DFT results

Task: estimate the rVV10 result for monoclinic WPtSe4 in P2/m (under 1 GPa pressure).
Answer: electronic density of states near the Fermi level (within about 0.2 eV) 0.557 states/eV per atom

Task: estimate the HSE06@PBE result for rhombohedral BaCaC2O6 in R-3m.
Answer: calculated bandgap energy 6.11 eV

Q: What does DFT-PBEsol give for trigonal CaMg2Bi2 in P-3m1 (-1% uniaxial deformation along [1-100])?
A: The average volume per atom is 29.3 Å³/atom.
Experimentally, unstrained CaMg2Bi2 (P-3m1) has a volume of 29.57 Å³/atom (173 K, diffraction).

Q: What does DFT-PBE give for B20 PtAl in P213 (remark: doubtful)?
A: The electronic density of states near the Fermi level (within about 0.2 eV) is 0.188 states/eV per atom.

Q: What does MACE-MPA-0 (machine-learned potential) give for cubic Ti3SiGe4 in P-43m?
A: The single-crystal elastic constant C11 is 52.40 GPa, the single-crystal elastic constant C12 is 52.29 GPa and the single-crystal elastic constant C44 is -5.79 GPa.

Task: estimate the rev-vdW-DF2 result for trigonal VPt3SSe7 in P3m1.
Answer: electronic density of states near the Fermi level (within about 0.4 eV) 0.387 states/eV per atom, DOS spin polarization near EF 55.50 % and largest on-site spin moment 1.520 μB

Task: estimate the DFT-PBE result for orthorhombic ordered Hf0.5Zr0.5O2 in Pmn21 (under 20 GPa pressure).
Answer: mh* (harmonic average over directions) 2.417 m_0

Task: estimate the DFT-PBEsol result for InGaAl4N6 in P3m1 (+0.75% biaxial strain in the (0001) plane).
Answer: strain along the (0001) plane normal -0.420 %

Task: estimate the DFT (LDA) result for cubic MnCo2 in Fd-3m.
Answer: formation energy per atom 0.25 eV atom⁻¹

Task: estimate the DFT-HSE06 result for triclinic CuZn2As2O8 in P-1.
Answer: calculated bandgap energy 3.83 eV

Q: What does LDA (VWN) give for CuZr in Pm-3m (-1.5% biaxial strain in the (111) plane)?
A: The magnetization M is 0.00 μB/atom.

Q: What does DFT-PBEsol give for tetragonal Sr2InSbO6 in P4/mmm?
A: The GH is 64.91 GPa, the Young's modulus (Voigt–Reuss–Hill average) is 169.1 GPa, the single-crystal elastic constant C11 is 295.8 GPa, the single-crystal elastic constant C12 is 79.22 GPa, the single-crystal elastic constant C13 is 69.39 GPa and the single-crystal elastic constant C33 is 261.0 GPa.

Q: What does DFT-PBEsol give for trigonal CrTiWN3 in P-3m1?
A: The average volume per atom is 9.3 Å³/atom.

Q: What does DFT-PBE give for half-Heusler TiPtSn (biaxial ε∥ = +1.5%, (001) plane)?
A: The average volume per atom is 20.4 Å³/atom.
When unstrained TiPtSn (F-43m) is measured, the volume is 19.48 Å³/atom (diffraction).

Task: estimate the DFT (LDA) result for tetragonal AuGaTe2 in I4/mcm (remark: doubtful: it includes the strain energy of another functional's geometry).
Answer: formation energy per atom 0.17 eV atom⁻¹

Task: estimate the DFT-PBEsol result for monoclinic Y6InAlN8 in C2/m.
Answer: average volume per atom 13.3 Å³/atom

Q: What does DFT-PBEsol give for Hf2GeTiO8 in C222?
A: The ρ_calc is 6.732 g/cm3, the mean distance to the closest neighbouring atom is 1.944 Å, the a-axis length is 5.445 Å, the unit-cell edge length b is 10.08 Å, the lattice parameter c is 5.444 Å and the average nearest-neighbor distance at the 6-coordinate Ge site is 1.927 Å.

Task: estimate the DFT-PBE result for Co8Si3Ge in Pm (+1% biaxial strain in the (001) plane).
Answer: electronic density of states near the Fermi level (within about 0.4 eV) 0.979 states/eV per atom, DOS spin polarization near EF -16.87 %, largest on-site spin moment 0.632 μB, ΔE vs. the undeformed cell 2.184 meV atom⁻¹ and mean in-plane stress (negative in compression) 3.102 GPa

Task: estimate the DFT-PBE result for a two-dimensional (2D) nanosheet of cadmium(II) bromide (+0.75% in-plane biaxial strain).
Answer: mean distance to the closest neighbouring atom 2.825 Å, thickness between the outermost atoms 3.106 Å, minimum first-shell coordination distance d_min of Br 2.825 Å and distance from Br to its farthest first-shell neighbor 2.825 Å

Task: estimate the DFT-PBEsol result for L12 Fe3Ni (remark: doubtful).
Answer: incompressibility 180 GPa

Q: What does DFT-PBE give for monoclinic Ag2CaO2 in C2/c (remark: doubtful)?
A: The mh* (harmonic average over directions) is 1.626 m_0.

Task: estimate the DFT-PBEsol result for orthorhombic strontium hafnium oxide in Imma (+1% uniaxial deformation along [100]).
Answer: average volume per atom 13.5 Å³/atom

Task: estimate the DFT-r2SCAN result for tetragonal BVO4 in I-4 (under 4 GPa pressure).
Answer: a-axis length 4.427 Å, lattice parameter c 7.217 Å, ρ_calc 2.953 g/cm3, mean distance to the closest neighbouring atom 1.502 Å, minimum first-shell coordination distance d_min of V 1.707 Å and distance from V to its farthest first-shell neighbor 1.707 Å

Q: What does DFT-PBEsol give for orthorhombic ScVSn2 in Pmn21 (opposite spins on successive (001) layers)?
A: The electronic density of states near the Fermi level (within about 0.2 eV) is 0.796 states/eV per atom, the largest on-site spin moment is 1.563 μB and the total energy referenced to the ferromagnetically initialised calculation is 2.75 meV per V atom.